- sinoite (Si2N2O), -2.4% biaxial strain in the (001) plane, other dimensions held: PBEsol energy difference ΔE with respect to the unstrained lattice 13.64 meV per atom, mean in-plane normal stress in the tension-positive convention -7.044 GPa
- Ca2AuN (Fm-3m), at 5 GPa: HSE06@PBE computed band gap 0.93 eV
- cubic GaAs, -1% biaxial strain in the (001) plane: LDA (remark: without LO-TO splitting) highest Γ-point phonon frequency 274 cm^-1 [expt.: unstrained GaAs (F-43m): highest zone-centre phonon = 269 cm⁻¹ (far-infrared ellipsometry)]
- zinc-blende AlAs, -1.5% biaxial strain in the (001) plane: PBE+D3(BJ) computed min. direct gap 2.076 eV [expt.: unstrained AlAs (F-43m): smallest direct gap = 3.1 eV]